- delafossite CuInO2 (R-3m): LDA computed smallest direct gap 0.773 eV
- zinc-blende MnN (F-43m), -2% biaxial strain in the (110) plane: PET-OMat-S (machine-learned potential) V/N 9.8 Å³/atom
- Tl2ClI, sheet: PBE min. optical phonon freq. at Γ (imag. as negative) -37.45 1/cm
- rhombohedral BiFeO3 (R3c): r²SCAN V/N 12.5 Å³/atom; vs lab value: volume 12.48 Å³/atom (diffraction)